SrBaK2I6 in R3, ε_biax = -1.5% in the (0001) plane; HSE; theoretical lowest direct band-gap energy E_dir: 5.173 eV
BiIrS in Pca21; HSE; theoretical lowest direct band-gap energy E_dir: 1.700 eV
ZnMgTe2 in R3m, under biaxial strain of +1.5% in the (0001) plane, other dimensions fixed; HSE; theoretical lowest direct band-gap energy E_dir: 2.126 eV
InGaAlBSb4 in I-4; PBE0; theoretical lowest direct band-gap energy E_dir: 1.576 eV
C6N6O3 in P63/m, at 4 GPa; mTASK; theoretical lowest direct band-gap energy E_dir: 2.907 eV
Ti2BiNaO6 in Pmm2; DFT-LDA; theoretical lowest direct band-gap energy E_dir: 3.205 eV; vs experimental value: Bi0.5Na0.5TiO3 (rhombohedral perovskite, R3c): band gap = 3.07 eV (powder, UV-vis absorption)
GaAgO2 in I-42d, uniaxial strain ε = +2.4% along [110]; optB88-vdW (remark: doubtful: the gap is so narrow that the bands may be crossed or inverted); theoretical lowest direct band-gap energy E_dir: 0.240 eV; vs experimental value: unstrained GaAgO2 (β, cristobalite structure, Pna21): band gap = 2.18 eV
CdCaPH in R-3m; B3PW91; theoretical lowest direct band-gap energy E_dir: 2.879 eV
CaC2N2Se2 in C2/c, uniaxial strain ε = +2.4% along [010]; HSE; theoretical lowest direct band-gap energy E_dir: 4.158 eV
Al2GeSe in I-42d, under biaxial strain of +3% in the (001) plane, other dimensions fixed; HSE; theoretical lowest direct band-gap energy E_dir: 1.857 eV
TaLiN2 in I-42d; PBE0-1/3; theoretical lowest direct band-gap energy E_dir: 4.758 eV
Cu3InY2O6 in C2/m, 8 GPa; DFT-LDA; theoretical lowest direct band-gap energy E_dir: 2.091 eV
ZnBeGe2N4 in I-4, 3 GPa; HISS+SOC; theoretical lowest direct band-gap energy E_dir: 4.816 eV
Sn5S2Se2Te in R3m, +2.4% biaxial strain in the (10-10) plane, other dimensions held; GW (G₀W₀@r²SCAN) (remark: doubtful: the cells may differ in a second way, such as a distortion that only some of them made, so their differences needn't come from the stated change); theoretical lowest direct band-gap energy E_dir: 0.393 eV
AuLaSe2 in Pnnm, ε_biax = -3% in the (010) plane; MN15; theoretical lowest direct band-gap energy E_dir: 3.538 eV
GeCO2Cl in C2/m, on the lattice of PbCO2Cl; TPSSh; theoretical lowest direct band-gap energy E_dir: 3.417 eV
Al5Ga2As2Sb5 in R3m, uniaxial strain ε = +2.4% along [0001]; TASK; theoretical lowest direct band-gap energy E_dir: 1.375 eV
CdTlFBr2 in P21/m, ε_biax = +0.5% in the (001) plane; DFT-LDA; theoretical lowest direct band-gap energy E_dir: 2.956 eV
HfPbGe2O8 in Pmmm, on the lattice of HfSnGe2O8; HSE; theoretical lowest direct band-gap energy E_dir: 2.569 eV
Ge3As4 in P-43m; r²SCAN; theoretical lowest direct band-gap energy E_dir: 0.460 eV
AlGaOs in I4mm; GGA-PBEsol (remark: doubtful: the gap is so narrow that the bands may be crossed or inverted); theoretical lowest direct band-gap energy E_dir: 1.214 eV
GeSi2 in I41/amd, at 1.5 GPa; TPSSh; theoretical lowest direct band-gap energy E_dir: 0.999 eV
BiSbOS2 in P4/nmm; rSCAN; theoretical lowest direct band-gap energy E_dir: 0.304 eV
CdCu2SiSeTe3 in Cm; r²SCAN0+SOC; theoretical lowest direct band-gap energy E_dir: 2.028 eV
Al3InP4 in P3m1, +2.25% shear, axes [0001] and [1-100]; GLLB-SC; theoretical lowest direct band-gap energy E_dir: 2.938 eV
Mg6HgS6Se in R3m; HSE; theoretical lowest direct band-gap energy E_dir: 2.234 eV
rhombohedral Al4C3; HSE; theoretical lowest direct band-gap energy E_dir: 2.934 eV
CuAgGa2Br8 in C2, at 3 GPa; HSE; theoretical lowest direct band-gap energy E_dir: 3.461 eV
Zn7MgO8 in P3m1, ε_biax = +1.5% in the (0001) plane; r²SCAN; theoretical lowest direct band-gap energy E_dir: 1.551 eV
Ti2HfS2Se4 in P3m1, at the lattice parameters of HfSn2S2Se4; HISS; theoretical lowest direct band-gap energy E_dir: 1.148 eV
CaLi4Sb2 in R-3m; HSE12; theoretical lowest direct band-gap energy E_dir: 2.399 eV
BiNbO4 in C2, on the lattice of BiVO4; HSE; theoretical lowest direct band-gap energy E_dir: 4.835 eV; median optical transition energy: 8.918 eV; vs experimental value: unstrained BiNbO4 (P-1): band gap = 3.36 eV (powder, diffuse reflectance)